Computed values

[GFN1-xTB (tight binding)] hexagonal diamond Si [P63/mmc], -3% biaxial strain in the (10-10) plane: mean atomic volume = 21.2 Å^3/atom [experimental value: unstrained Si (Fd-3m): volume = 20.02 Å³/atom (diffraction)]
[DFT-r2SCAN] monoclinic ClFO6Sc2Se2 [Pm]: mean atomic volume = 16.7 Å^3/atom